Simulation summary

Crystal	Space group	System	Functional	Remark	Result	expt.
Hf2TiIrSi4	Pm	-0.75% uniaxial strain along [010]	r2SCAN	-	longest distance from Ti to its first shell of neighbours 2.820 Å; mean transverse strain 0.305 %	-
GeSi5N8	I-4	-	PBE	-	mean electron effective mass 0.74 m_e	-
TiTaCN	P4/mmm, No. 123	-	PBEsol	-	volume 10.2 Å³/atom	-
BaCaTi2O6	Amm2, No. 38	on the lattice of BaSrTi2O6	PBE	-	theoretical band gap 1.95 eV	-
2H-WSe2	-	-	GW (G0W0 from PBE)	doubtful	theoretical band gap 1.16 eV	band gap 1.2 eV (2H)
hcp Mg	-	-	PBE	doubtful	mean Fermi velocity 9.239 10⁵ m/s	-
LiFeH4	Cmmm, No. 65	-	PBE	-	volume 7.7 Å³/atom	-
Ga2TeSe	P-6m2, No. 187	-	PBE+D3(BJ)	-	lattice constant a 3.939 Å; lattice constant c 16.19 Å; density 5.282 g/cm³; mean distance to the nearest neighbour 2.512 Å; shortest distance from Se to its first shell of neighbours 2.527 Å; longest distance from Se to its first shell of neighbours 2.527 Å	-